[HSE06] TlAs4O6Br (P6/mmm): computed smallest direct gap = 4.58 eV
[HSE06] Na2SiS3 (Cmc2_1): computed smallest direct gap = 4.30 eV
[r²SCAN] K4P2O7 (C2/c): computed smallest direct gap = 4.77 eV
[HSE06] HgCrO2F4 (C2): computed smallest direct gap = 2.71 eV
[HSE06] HgGaIO6 (P312): computed smallest direct gap = 2.82 eV
[HSE06] CaPtH4 (C2/c): computed smallest direct gap = 3.14 eV
[r²SCAN] Be4WO7 (P6_3mc): computed smallest direct gap = 3.16 eV
[HSE06] BiIO6 (P312): computed smallest direct gap = 2.84 eV
[HSE06] KCd2IO6 (R3): computed smallest direct gap = 3.03 eV
[r²SCAN] Na3PO4 (R3c): computed smallest direct gap = 4.91 eV
[r²SCAN] Sr3SnS (R-3c): computed smallest direct gap = 1.00 eV
[HSE06] SmAlO3 (R-3c) (remark: 4f levels left out): computed smallest direct gap = 6.24 eV
[HSE06] PbV2O6 (C2/m): computed smallest direct gap = 3.39 eV; vs measured: PbV2O6 (Pnma): band gap = 2.6 eV
[HSE06] BaAl2H8 (R-3m): computed smallest direct gap = 5.17 eV
[HSE06] Pr2SnO2S3 (Pnma) (remark: 4f levels left out): computed smallest direct gap = 2.87 eV
[r²SCAN+rVV10] KTa(BO3)2 (R-3): computed smallest direct gap = 3.97 eV
[HSE06] ordered Ba0.5Sr0.5TiO3 (I4mm): computed smallest direct gap = 3.35 eV; vs measured: Ba0.5Sr0.5TiO3 (alloy, Pm-3m): smallest direct gap = 3.96 eV (film, optical transmittance)
[HSE06] tetragonal PbTiO3 (P4mm): computed smallest direct gap = 3.61 eV
[HSE06] LiBaAl4O6N (P6_3mc): computed smallest direct gap = 6.70 eV
[HSE06] Ca4Bi2Se (Pbam): computed smallest direct gap = 1.00 eV
[HSE06] CaAu2O4 (I4_1/a): computed smallest direct gap = 3.36 eV
[HSE06] cubic perovskite RbMgH3: computed smallest direct gap = 5.46 eV
[HSE06] ZnSeO3 (Pnma): computed smallest direct gap = 5.39 eV
[r²SCAN+U] CaMn2O5 (C2/m): computed smallest direct gap = 2.15 eV
[HSE06] PbCdI3 (P-31m): computed smallest direct gap = 1.38 eV
[r²SCAN+rVV10] Cd2P2O7 (C2/m): computed smallest direct gap = 4.33 eV
[HSE06] LiGaSi2N4 (I-42m): computed smallest direct gap = 5.04 eV
[HSE06] TlSbO3 (C2/m): computed smallest direct gap = 3.32 eV
[HSE06] LiHS (P4/nmm): computed smallest direct gap = 3.90 eV
[HSE06] Zn3Be2Se5 (C2): computed smallest direct gap = 3.30 eV, density = 4.94 g/cm^3, decomposition energy ΔE_d (compound minus competing phases) = 16 meV/atom
[HSE06] Li2ZrMoO6 (R3): computed smallest direct gap = 4.15 eV
[r²SCAN] Li4O(OH)2 (C2/m): computed smallest direct gap = 4.57 eV